Simulation summary

| formula | symmetry | system | functional | remark | result | observed |
|---|---|---|---|---|---|---|
| ZnSnO₂ | Pm | - | DFT-PBE | - | harmonic average of the effective mass of holes over crystal directions 2.125 mₑ | - |
| ScBN₂ | P4/mmm | - | WC | doubtful | near-Fermi-level density of states (DOS, window half-width ≈ 0.2 eV) 0.168 states/eV per atom | - |
| ordered Ga₀.₅Al₀.₅As | R3m | - | DFT-PBEsol | - | unit-cell parameter a 4.012 Å; cell parameter along the c axis 39.27 Å; calculated density 4.487 g/cm^3; average nearest-neighbor distance 2.454 Å | - |
| SrZn₂Sb₂ | P3̄m1 | under 6 GPa pressure | PET-MAD-S 1.6 (machine-learned potential) | - | average volume per atom 24.4 Å³/atom | SrZn2Sb2 (P-3m1) at ambient pressure: volume 27.06 Å³/atom (diffraction) |
| TiSiO₄ | F4̄3m | - | MACE-MPA-0+D3(BJ) (machine-learned potential) | - | lowest q = 0 optical phonon frequency ν_opt (minus sign if imaginary) -76.33 cm^-1 | - |
| CaF2-type CoSi₂ | - | - | DFT-PBE | - | B0 179 GPa | CoSi2 (Fm-3m): bulk modulus 158 GPa (298 K, 660 Å film on Si(100), from fitted C11 and C12, Brillouin scattering) |
| Sn | Pm-3m | - | DFT-r2SCAN | - | average volume per atom 28.6 Å³/atom | Sn (I41/amd): volume 27.06 Å³/atom (298 K, diffraction) |
| cadmium dolomite (Mg₀.₅Cd₀.₅CO₃) | - | +1.8% shear deformation between [11̄00] and [0001] | DFT-PBE | - | static dielectric constant κ 8.3 | - |
| Pb₃Zr₂O₇ | I4/mmm | - | mBJ | - | electron effective mass 0.50 mₑ | - |
| 1T-TaS₂ | - | - | PBE+D3(BJ) | - | near-Fermi-level density of states (DOS, window half-width ≈ 0.2 eV) 0.466 states/eV per atom; Fermi-surface average of vF 5.587 10⁵ m/s | - |
| cubic CaRuO3 | Pm-3m | - | PET-OMat-S (machine-learned potential) | - | average volume per atom 12.0 Å³/atom | CaRuO3 (Pnma): volume 11.29 Å³/atom (diffraction) |
| ordered LiTa₀.₅Nb₀.₅O₃ | R3 | +2.4% biaxial strain parallel to (0001) | DFT-PBE | - | out-of-plane strain ε⊥ for the (0001) orientation -0.538 % | - |
| InGaScAlO₆ | Cm | - | DFT-PBEsol | doubtful: it includes the strain energy of another functional's geometry | ΔEf -2.41 eV atom⁻¹ | - |
| Sr₂AgAuP₂ | P6̄m2 | - | DFT (LDA) | doubtful | near-Fermi-level density of states (DOS, window half-width ≈ 0.2 eV) 0.043 states/eV per atom | - |
| Sr₂NbZrO₆ | P4/mmm | under 15 GPa pressure | DFT-PBE | - | near-Fermi-level density of states (DOS, window half-width ≈ 0.2 eV) 0.191 states/eV per atom | - |
| Fe₃Co₁₀Mn | P3m1 | - | DFT-r2SCAN | - | near-Fermi-level density of states (DOS, window half-width ≈ 0.4 eV) 0.895 states/eV per atom; spin polarization near the Fermi level -54.78 %; highest spin moment of any atom 2.737 μB | - |